Computed values

crystal	space group	system	method	remark	volume [Å³ per atom]	expt.
SnZrSr₂O₆	Fm3̄m	-	PET-OMat-S (machine-learned potential)	-	14.2	-
Zn₅Mg₃O₈	Pm	under uniaxial strain of -2% in the [001] direction	LDA	-	11.4	-
ScTaO4	Cmc21	-	MACE-MPA-0+D3(BJ) (machine-learned potential)	-	12.8	-
IrRu₆	P3̄m1	under 3 GPa	SevenNet-l3i5 (machine-learned potential)	-	13.9	-
Al₈YRb	C2/m	-	LDA	-	20.7	-
HfZrO₄ (HZO)	R3̄m	under 1.5 GPa	AM05	-	10.7	-
Ga₄SbP₃As₂	Cm	-	SevenNet-0 (machine-learned potential)	doubtful: it relaxed to a cell whose proportions differ from the given one's by over 8%	23.2	-
wurtzite InN	P63mc	-	PET-OMat-S+D3(BJ) (machine-learned potential)	-	15.7	volume = 15.39 Å³/atom (diffraction)
V₂SiN₂S₂	P6̄m2	-2.4% biaxial strain parallel to (0001)	GGA-PBE	-	11.2	-
Cd₄MgSSe₄	Imm2	-	PET-MAD-S 1.6+D3(BJ) (machine-learned potential)	-	27.1	-
Pd₂GeSi	P4/mmm	under 8 GPa	SevenNet-l3i5 (machine-learned potential)	doubtful: it relaxed to a cell whose proportions differ from the given one's by over 8%	14.7	-
Cu₂MnSnS₄ (copper manganese tin sulfide)	Fmm2	-	GGA-PBEsol	-	19.6	-
Cd₇Se₂Te₅	R3m	-	Stillinger-Weber (force field)	-	32.1	-
Sn₂Hg₄S₄TeSe	Amm2	-	GGA-PBE	-	24.8	-
NbRuSr₂O₆	P4/mmm	under uniaxial strain of -2% in the [001] direction	SevenNet-0 (machine-learned potential)	-	13.1	-
FeAlO3	R32	at 2 GPa	PET-OMat-S (machine-learned potential)	-	9.5	FeAlO3 (Pna21) at ambient pressure: volume = 9.85 Å³/atom (298 K, diffraction)
delafossite CuLaO₂	-	-	r²SCAN	-	18.1	volume = 18.10 Å³/atom (diffraction)
RuMo	P6̄m2	under 7.5 GPa	PET-OMat-S (machine-learned potential)	-	14.3	-
ScLiSe₂	Imma	-	SevenNet-l3i5+D3(BJ) (machine-learned potential)	-	19.6	-
trigonal lithium niobate	-	-	PET-MAD-S 1.6+D3(BJ) (machine-learned potential)	-	10.4	volume = 10.62 Å³/atom (diffraction)
MoSnS₂Se₂	R3m	-	rev-vdW-DF2	-	21.9	-
WMo3C4	P63/mmc	+2.4% biaxial strain in the (0001) plane	r²SCAN	-	10.9	-
Al₂GaIn₂P₅	R3m	-	PET-OMat-S (machine-learned potential)	-	23.0	-
Sb₂Te₃ (antimony(III) telluride)	R3̄m	under 6 GPa	PBE+D4	-	28.2	Sb2Te3 (R-3m) at ambient pressure: volume = 31.97 Å³/atom (302 K, diffraction)
Tm2NiSn4	Cmcm	-	GGA-PBE	-	23.3	-
Si2N2O	Cmc21	-3% biaxial strain in the (010) plane	GGA-PBEsol	-	11.4	unstrained Si2N2O (Cmc21): volume = 11.76 Å³/atom (diffraction)
SnSi7C8	P3m1	-	PBE+D3	-	11.1	-
Hf3CN2	Cmcm	-	r²SCAN	-	11.9	-
SnHfW₂Se₈	C2/m	-	GGA-PBE	-	25.2	-
Pd	Fm-3m	-	GFN1-xTB (tight binding)	-	15.8	volume = 14.71 Å³/atom (diffraction)
Zr₂HfN₃	Immm	+2% biaxial strain parallel to (100)	GGA-PBEsol	-	12.0	-
Ag2GaAlS4	C2	-	PET-MAD-S 1.6 (machine-learned potential)	-	21.4	-